Simulation summary

* SrVAlS4 in P4/nbm: PET-OMat-S (machine-learned potential) stiffness matrix element C44 8.44 GPa, ν_VRH 0.321, polycrystalline longitudinal sound velocity 4.187 km/s, transverse wave speed c_T in a polycrystalline solid 2.150 km/s, Debye temperature from elastic constants 246.8 K
* ordered Sb2S0.5Se1.5Te in R3m, -3% biaxial strain parallel to (0001): rev-vdW-DF2 (remark: doubtful: the gap is so narrow that the bands may be inverted) directionally averaged hole effective mass (harmonic mean) 0.547 m_e
* Hf2TiSiO8 in P2/m, at 3 GPa: DFT-r2SCAN (remark: doubtful) conduction-band effective mass 1.38 m_e
* C3 Mo2 N1 Ti2 in R-3m: r²SCAN+rVV10 formation energy per atom -0.79 eV per atom
* MnFeCo2Pt6 in P21/m: DFT-HSE06 (remark: not the ground state) calculated band-gap energy 0.00 eV
* Pb3Zn2S2Te3 in Imm2: PBEsol+SOC cell volume per atom 32.7 Å³ per atom
* FePt4Zn in P4/mmm, -3% biaxial strain in the (001) plane: DFT-HSE06 magnetization M 0.65 μ_B/atom
* LuNiGa5 intermetallic in P4/mmm: DFT-r2SCAN bulk modulus K 94 GPa
* BaZnC2O6 in R-3m: MACE-MPA-0 (machine-learned potential) bulk modulus K 74 GPa
* C4H4GaI3N2 in P-1, at 4 gigapascals: r²SCAN+D3(BJ) longest center-to-vertex distance in the N coordination polyhedron 1.333 angstrom, volumetric strain -18.95 %
* BaPd3O4 in Cmmm: DFT-PBEsol cell volume per atom 15.7 Å³ per atom
* La2Pt in Pnma: vdW-DF2 (remark: doubtful: it includes the strain energy of another functional's geometry) formation energy per atom -0.87 eV per atom
* B3 In1 N1 P3 in Pm, at 12 gigapascals: SOGGA cell volume per atom 11.2 Å³ per atom
* C4H10N2S4 in P21/c, strained +4.5% in shear between [010] and [001]: rVV10 (remark: doubtful) directionally averaged hole effective mass (harmonic mean) 1.328 m_e
* C16H22Br6F2N2Sn in P-1: DD-PBE0 calculated minimum direct energy gap 3.986 eV [experiment: optical gap = 2.58 eV]
* potassium cadmium magnesium arsenide (KCd2Mg2As3) in R-3m: DFT-r2SCAN (remark: doubtful: the gap is so narrow that the bands may be inverted) conduction-band effective mass 0.04 m_e
* Ge1 In1 P1 in R3m: DFT-r2SCAN (remark: doubtful) cell volume per atom 23.1 Å³ per atom
* rock-salt yttrium nitride, strained +3.38% in shear between [001] and [110]: DFT-HSE06 calculated band-gap energy 1.00 eV [experiment: unstrained YN (Fm-3m): band gap = 1.5 eV]
* ordered ZrSi1.5Ge0.5 in Amm2, fixed W2Si3Ge cell: DFT-r2SCAN calculated band-gap energy 0.00 eV
* F1 N1 in P-1: DD-RSH-CAM calculated minimum direct energy gap 12.64 eV
* barium silver germanide (BaAg2Ge2) in I4/mmm, under uniaxial strain of +1.6% in the [100] direction: DFT-PBEsol cell volume per atom 22.3 Å³ per atom [experiment: unstrained BaAg2Ge2 (I4/mmm): volume = 22.42 Å³/atom (diffraction)]
* CsKCuBrCl6 in P42/mmc: DFT-r2SCAN formation energy per atom -1.18 eV per atom
* LiHgPS4 in I-4: r²SCAN+rVV10 cell volume per atom 23.0 Å³ per atom
* ordered Zr0.5Ti1.5Ge in Fmm2, under uniaxial strain of +2.4% in the [100] direction: DFT-r2SCAN unit cell dimension a 5.290 angstrom, lattice parameter b 9.010 angstrom, unit-cell edge length c 8.752 angstrom, density 6.053 g/cm3, ⟨d_NN⟩ 2.682 angstrom, smallest first-neighbour distance of germanium 2.645 angstrom
* yttrium oxytelluride in I4/mmm, -1% biaxial strain parallel to (110): DFT-PBEsol directionally averaged hole effective mass (harmonic mean) 0.405 m_e, E_strain 2.113 meV atom⁻¹, mean in-plane normal stress in the tension-positive convention -1.848 GPa
* zinc tungstate in C2/c: DFT-HSE06 calculated minimum direct energy gap 4.885 eV
* thallium cadmium chromium bromide (TlCdCrBr6) in P312: SevenNet-l3i5 (machine-learned potential) formation energy per atom -0.95 eV per atom
* baddeleyite (zirconia), strained +2.25% in shear between [100] and [010]: HLE17 (remark: doubtful) directionally averaged hole effective mass (harmonic mean) 2.479 m_e
* thallium palladium selenide (Tl2PdSe2) in Immm: DFT-r2SCAN formation energy per atom -0.44 eV per atom
* lanthanum nickel antimonide (LaNiSb2) in P4/nmm: PBEsol+DMFT highest long-lived on-site d-electron moment in the paramagnetic (PM) phase 0.079 μB, highest instantaneous on-site magnetic moment of the d electrons 0.956 μB, quasiparticle mass enhancement 1.199
* Nb2MoIr3Co6 in Pmmm, -2.4% biaxial strain in the (001) plane: DFT-r2SCAN (remark: doubtful) E_strain 18.16 meV atom⁻¹, mean in-plane normal stress in the tension-positive convention -9.911 GPa
* ordered Hf0.5Zr0.5O2 in Pmmn: DFT-PBEsol (remark: doubtful) directionally averaged hole effective mass (harmonic mean) 1.683 m_e